{"formula": "InAlB2P4", "sg": "P3m1", "case": "-1.5% biaxial strain in the (0001) plane", "xc": "r²SCAN", "volume [Å³/atom]": 16.6}
{"formula": "Sn2MoS2Se4", "sg": "P3m1", "xc": "rev-vdW-DF2", "volume [Å³/atom]": 23.1}
{"formula": "Fe3Si4", "sg": "C2/m", "case": "ferromagnetic", "xc": "r²SCAN", "volume [Å³/atom]": 13.1}
{"formula": "Ga4BPAs4", "sg": "Imm2", "case": "(100) biaxial strain, ε = -1%", "xc": "PBEsol", "volume [Å³/atom]": 19.9}
{"formula": "Ti5VTa4", "sg": "P4/mmm", "xc": "r²SCAN+rVV10", "volume [Å³/atom]": 16.8}
{"formula": "Sn4SeS3", "sg": "Pm", "case": "(010) biaxial strain, ε = -2.4%", "xc": "N12", "volume [Å³/atom]": 23.9}
{"formula": "Pt2Al3", "sg": "P-3m1", "case": "+1% uniaxial strain along [11-20]", "xc": "EAM (force field)", "remark": "doubtful: it relaxed to a cell whose proportions differ from the given one's by over 8%", "volume [Å³/atom]": 16.4}
{"formula": "NbSc2KO6", "sg": "C2/m", "xc": "SevenNet-0 (machine-learned potential)", "volume [Å³/atom]": 13.0}
{"formula": "Ni5Ru", "sg": "Amm2", "case": "(010) biaxial strain, ε = +1.2%", "xc": "PBEsol", "volume [Å³/atom]": 11.1}
{"formula": "Mg4Au3Pb", "sg": "R-3m", "xc": "PBEsol", "volume [Å³/atom]": 19.0}
{"formula": "Pt5Co2Fe", "sg": "Cmmm", "xc": "r²SCAN", "volume [Å³/atom]": 14.1}
{"formula": "TiC (titanium carbide)", "sg": "P-6m2", "xc": "PET-MAD-S 1.6 (machine-learned potential)", "volume [Å³/atom]": 10.7, "experimental value": "TiC (Fm-3m): volume 10.13 Å³/atom (diffraction)"}
{"formula": "Al5Ni4Pt", "sg": "P4/m", "xc": "PBEsol", "volume [Å³/atom]": 12.3}
{"formula": "MoPtB2", "sg": "Pnma", "xc": "r²SCAN", "volume [Å³/atom]": 10.8}
{"formula": "Mo3Te4", "sg": "R-3", "xc": "PBEsol", "volume [Å³/atom]": 24.7, "experimental value": "volume 24.94 Å³/atom (293 K, diffraction)"}
{"formula": "SnHfCa3O7", "sg": "I4mm", "xc": "MACE-MPA-0 (machine-learned potential)", "volume [Å³/atom]": 14.0}